Computed values

1. PbHg3CdZn4Sn3O16 (space group P1): HSE06 with spin-orbit coupling where it matters, over all directions CBM effective mass 0.21 m0
2. In0.3125Ga0.6875As/In0.3125Al0.6875As, coherently strained to (001)-oriented In0.25Al0.75As: HSE06 + spin-orbit coupling Ec(In0.3125Al0.6875As) - Ec(In0.3125Ga0.6875As) 0.749 eV, Ev(In0.3125Ga0.6875As) - Ev(In0.3125Al0.6875As) 0.346 eV, computed energy gap of In0.3125Ga0.6875As 0.801 eV, computed energy gap of In0.3125Al0.6875As 1.90 eV
3. In4BeTl2F8 (space group No. 118): r2SCAN+rVV10 net spin moment 0.0 μB per atom
4. Pm-3m CsBr(110) on P3121 B2O3(01-11): r2SCAN+rVV10 interfacial work of separation 0.282 J/m^2, smallest cross-interface atomic separation 2.29 Å, interface dipole barrier -0.876 eV
5. ZnS(110) [F-43m]/CaCN2(01-12) [R-3m] interface: r2SCAN+rVV10 interfacial work of separation 1.05 J/m^2, smallest cross-interface atomic separation 2.16 Å, interface dipole barrier 2.19 eV
6. I4/mcm Mo2B(001) on Fm-3m NaCl(100): r2SCAN+rVV10 with HSE06 band edges (remark: this method failed a lab check: a barrier's change between two metals on one substrate) n-type Schottky barrier 2.02 eV, p-type Schottky barrier 4.67 eV
7. Ge(111) [Fd-3m]/Pr2O3(01-11) [P-3m1] interface, lattice match 2: r2SCAN+rVV10 interfacial work of separation 1.57 J/m^2, smallest cross-interface atomic separation 1.86 Å, interface dipole barrier 2.13 eV
8. BaF2(110) [Fm-3m] grown on ZrO2(110) [Pca2_1], lattice match 2: r2SCAN+rVV10 with HSE06 band edges Ev(BaF2) - Ev(ZrO2) -3.00 eV, Ec(BaF2) - Ec(ZrO2) 0.331 eV
9. GaAs0.0625Sb0.9375/Al0.75Ga0.25Sb, coherently strained to (001)-oriented GaSb: HSE06 + spin-orbit coupling Ec(Al0.75Ga0.25Sb) - Ec(GaAs0.0625Sb0.9375) 0.530 eV, Ev(GaAs0.0625Sb0.9375) - Ev(Al0.75Ga0.25Sb) 0.320 eV, computed energy gap of GaAs0.0625Sb0.9375 0.500 eV, computed energy gap of Al0.75Ga0.25Sb 1.35 eV
10. Pm-3m FeRh(100) on P63mc AlN(10-10): r2SCAN+rVV10 smallest cross-interface atomic separation 2.10 Å, interface dipole barrier -0.254 eV
11. LuB3 (space group Cmmm): r²SCAN formation energy -0.4 eV atom⁻¹
12. MgAg(110) [Pm-3m]/AlGaN2(010) [Pmc2_1] [wurtzite (10-10)] interface, lattice match 3: r2SCAN+rVV10 smallest cross-interface atomic separation 2.12 Å, interface dipole barrier -0.676 eV
13. Hf(10-10)/monolayer Sb2Te3: r2SCAN+rVV10 with HSE06 band edges (remark: the sheet didn't stay whole; this method failed a lab check: a barrier's change between two contacts, against spectra) n-type Schottky barrier -0.0769 eV, p-type Schottky barrier 0.811 eV
14. BaTe(100) [Fm-3m]/BaS3(100) [P-42_1m] interface, lattice match 2: r2SCAN+rVV10 interfacial work of separation 0.424 J/m^2, smallest cross-interface atomic separation 3.08 Å, interface dipole barrier -0.531 eV
15. R-3m PdCoO2(01-12) on Pm-3m BaSnO3(100): r2SCAN+rVV10 (remark: this method failed a lab check: work of separation) interfacial work of separation 2.09 J/m^2
16. PdNi3 (space group No. 139): r²SCAN largest atom-resolved magnetic moment 0.88 Bohr magnetons, saturation magnetisation μ_0M_s 0.67 T, unsigned degree of spin polarisation at EF 78 %, ferromagnetic stabilization energy relative to the lowest competing magnetic order 85 meV per magnetic atom [experiment: Ni0.75Pd0.25 (alloy, Fm-3m): saturation moment per atom = 0.59 μB]